{"compound": "MnReBr6", "space_group": "P-31m", "method": "r2SCAN+U", "calculated energy band gap [eV]": 1.72}
{"compound": "As2SO6", "space_group": "P21212", "method": "HSE", "calculated energy band gap [eV]": 5.79}
{"compound": "TlAgSe", "space_group": "Pnma", "method": "HSE", "calculated energy band gap [eV]": 1.06}
{"compound": "Co₂Sc₃F₁₅", "space_group": "Amm2", "method": "r2SCAN+U", "calculated energy band gap [eV]": 2.31}
{"compound": "hexagonal GaTe", "space_group": "P6₃/mmc", "method": "HSE", "calculated energy band gap [eV]": 0.95, "experiment": "GaTe (P63/mmc): smallest direct gap 1.45 eV (film, optical transmission)"}
{"compound": "MgFe3B8O16", "space_group": "C2", "method": "r2SCAN+U", "calculated energy band gap [eV]": 3.28}
{"compound": "alpha-cristobalite AlPO₄", "method": "DD-r2SCANH", "calculated energy band gap [eV]": 10.58, "experiment": "AlPO4 (phase not stated): optical gap 8.1 eV"}
{"compound": "Li2SrCaH6", "space_group": "R32", "method": "DD-RSH-CAM with spin-orbit coupling", "calculated energy band gap [eV]": 3.79}
{"compound": "La₂GeI₂", "space_group": "R3̄m", "method": "optB86b-vdW", "calculated energy band gap [eV]": 0.36}
{"compound": "Ti₂N₂S", "space_group": "P6₃/mmc", "method": "r²SCAN", "calculated energy band gap [eV]": 0.00}
{"compound": "YB", "space_group": "R3̄m", "method": "r2SCAN+rVV10", "calculated energy band gap [eV]": 0.00}
{"compound": "Pb2CdCl6", "space_group": "Pmc21", "method": "HSE", "calculated energy band gap [eV]": 3.50}
{"compound": "BaCu2ThSe4", "space_group": "C2/m", "method": "DD-r2SCANH with spin-orbit coupling", "calculated energy band gap [eV]": 1.77}
{"compound": "Mn₃FeGaSe₆", "space_group": "P6₃", "method": "r²SCAN", "calculated energy band gap [eV]": 0.81}
{"compound": "FeCoSi", "space_group": "Pnma", "method": "GGA-PBE", "calculated energy band gap [eV]": 0.00}
{"compound": "zinc-blende MnSe", "space_group": "F4̄3m", "method": "HSE", "calculated energy band gap [eV]": 3.30, "experiment": "MnSe (F-43m): band gap 3.4 eV (film)"}
{"compound": "ordered K₁.₂₅Na₀.₇₅O", "space_group": "I4̄2m", "method": "HSE", "calculated energy band gap [eV]": 3.22}
{"compound": "NbSeBr3", "space_group": "P2/c", "method": "HSE", "calculated energy band gap [eV]": 1.71}
{"compound": "CaTiN₂", "space_group": "P4/nmm", "method": "evGW0", "calculated energy band gap [eV]": 2.29}
{"compound": "PdPO₄", "space_group": "C2/c", "method": "r²SCAN", "calculated energy band gap [eV]": 0.42}
{"compound": "MgAl2H8", "space_group": "P1", "method": "HSE", "calculated energy band gap [eV]": 4.18}
{"compound": "Gd₂Pb", "space_group": "P6₃/mmc", "method": "GGA-PBE", "calculated energy band gap [eV]": 0.00}
{"compound": "KAu₃Te₂", "space_group": "P3̄m1", "method": "HSE", "calculated energy band gap [eV]": 1.27}
{"compound": "KAlF4", "space_group": "P4/mmm", "method": "DD-r2SCANH", "calculated energy band gap [eV]": 13.54}
{"compound": "LuCoGe₃", "space_group": "Cmmm", "method": "r²SCAN", "calculated energy band gap [eV]": 0.00}
{"compound": "LiBS₂O₈", "space_group": "Pc", "method": "r²SCAN", "calculated energy band gap [eV]": 7.30}
{"compound": "PdAu₂Cl₄", "space_group": "P1̄", "method": "r2SCAN+rVV10", "calculated energy band gap [eV]": 1.05}
{"compound": "CaAl₂Si₂O₈", "space_group": "P3̄c1", "method": "DD-r2SCANH", "calculated energy band gap [eV]": 9.07}
{"compound": "ordered Hf₀.₅Zr₀.₅N", "space_group": "R3̄m", "method": "r²SCAN", "calculated energy band gap [eV]": 0.00}
{"compound": "CrVMo2O6", "space_group": "P1", "method": "r2SCAN+U", "calculated energy band gap [eV]": 1.32}
{"compound": "LaCuOS", "space_group": "P4/nmm", "method": "r²SCAN", "calculated energy band gap [eV]": 1.93, "experiment": "band gap 3.1 eV (ZrCuSiAs type)"}
{"compound": "A-type Lu₂O₃", "method": "HSE", "calculated energy band gap [eV]": 5.47, "experiment": "Lu2O3 (Ia-3): band gap 5.5 eV (optical edge)"}